| compound | space group | case | theory | remark | result | observed |
|---|---|---|---|---|---|---|
| Ga₆AlSb₇ | R3m | +0.8% [0001] uniaxial strain | PBE | - | energy relative to the unstrained cell 0.458 meV/atom; uniaxial stress, positive in tension 0.687 GPa | - |
| cubic titanium disulphide | Fd3̄m | +1.5% biaxial strain in (001), no Poisson relaxation | MACE-MPA-0 (machine-learned potential) | - | energy relative to the unstrained cell 2.597 meV/atom; mean in-plane stress, positive in tension 1.358 GPa | - |
| Mg₃Zn₄S₃Se₄ | Imm2 | (001) biaxial strain, ε = -4.5% | SevenNet-l3i5 (machine-learned potential) | - | energy relative to the unstrained cell 19.23 meV/atom; mean in-plane stress, positive in tension -3.084 GPa | - |
| lutetium orthoniobate | P2₁ | - | PBE | - | volume 12.0 Å³ per atom | - |
| hcp elemental ruthenium | P6₃/mmc | (101̄0) biaxial strain, ε = +1.5% | GFN1-xTB (tight binding) | - | volume 14.4 Å³ per atom | unstrained Ru (P63/mmc): volume 13.55 Å³/atom (diffraction) |
| GeTiO₃ | P4mm | - | PBEsol | - | density 4.522 g/cm³; mean distance to the nearest neighbour 1.902 Å; lattice constant a 3.716 Å; lattice constant c 4.482 Å; mean distance from the Ge site to its 12 nearest neighbours 2.725 Å | - |
| alpha-calcium orthosilicate | P3̄m1 | - | r2SCAN+rVV10 | doubtful: it includes the strain energy of another functional's geometry | formation energy -3.28 eV per atom | Ca2SiO4 (larnite, P21/c): formation enthalpy -2307 kJ/mol (298 K) |
| CoGe₃ | P4₂/mnm | - | PBE | - | volume 17.4 Å³ per atom | - |
| TeP₂ | P6₃/mmc | cell parameters taken from WP₂ | PET-OMAD-S (machine-learned potential) | without LO-TO splitting | highest zone-center phonon 739 cm⁻¹ | - |
| Mg₃PdAu₈ | P4̄m2 | - | SevenNet-l3i5 (machine-learned potential) | without LO-TO splitting | highest zone-center phonon 215 cm⁻¹ | - |
| Co3PtSi4 | R3 | - | MACE-MPA-0 (machine-learned potential) | - | elastic constant C44 74.37 GPa | - |
| CaMg₄Y | P6̄m2 | (0001) biaxial strain, ε = -0.8% | PBEsol | - | lattice constant a 6.045 Å; lattice constant c 9.866 Å; density 2.406 g/cm³; mean distance to the nearest neighbour 3.157 Å; shortest distance from Y to its first shell of neighbours 3.511 Å; longest distance from Y to its first shell of neighbours 3.715 Å | - |
| Zr₂TiGeO₈ | Cm | under 10 GPa pressure | PBEsol | doubtful | hole mass (harmonic mean over directions) 5.500 m_e | - |
| niobium(IV) selenide | - | isolated sheet | PBEsol | - | lattice constant a 3.421 Å; mean distance to the nearest neighbour 2.588 Å; height between the outermost atoms 3.345 Å | - |
| TiMoSi₂ | Pmn2₁ | sheared by +3% between the [001] and [100] axes | PBEsol | - | computed band gap 0.00 eV | - |
| antiperovskite Ni₃InN | - | - | rSCAN | doubtful: it includes the strain energy of another functional's geometry | formation energy -0.13 eV per atom | - |
| indium mononitride | F4̄3m | - | PET-OMat-S+D3(BJ) (machine-learned potential) | - | volume 15.8 Å³ per atom | InN (P63mc): volume 15.39 Å³/atom (diffraction) |
| BaTi₂SnS₆ | P4/mmm | under 1 GPa pressure | PET-OMat-S (machine-learned potential) | - | volume 21.8 Å³ per atom | - |
| LaScB₂O₆ | R3̄ | - | PBE0 | - | computed smallest direct gap 7.500 eV | - |
| Zn₅Se₂Te₃ | R3m | - | mBJ | - | computed band gap 1.77 eV | - |
| Pd₂Ni₂GeSi₃ | Pm | (001) biaxial strain, ε = +3% | MS2 | - | density of states within about 0.2 eV of the Fermi level 0.255 states/eV per atom | - |
| Sr₂HfTiO₆ | P4/mmm | under 15 GPa pressure | PBE | - | change in volume -7.433 % | - |
| zinc-blende indium monophosphide | F4̄3m | (001) biaxial strain, ε = -2% | SCAN | - | energy relative to the unstrained cell 7.062 meV/atom; mean in-plane stress, positive in tension -2.078 GPa | - |
| anti-NiAs-type niobium(III) nitride | - | -0.8% [11̄00] uniaxial strain | r2SCAN | - | lattice constant a 2.913 Å; lattice constant c 5.850 Å; density 8.211 g/cm³; mean distance to the nearest neighbour 2.229 Å; shortest distance from Nb to its first shell of neighbours 2.229 Å; longest distance from Nb to its first shell of neighbours 2.234 Å | unstrained NbN (fcc, Fm-3m): density 8.47 g/cm³; unstrained NbN (δ', P63/mmc): a = 2.97, c = 5.55 Å |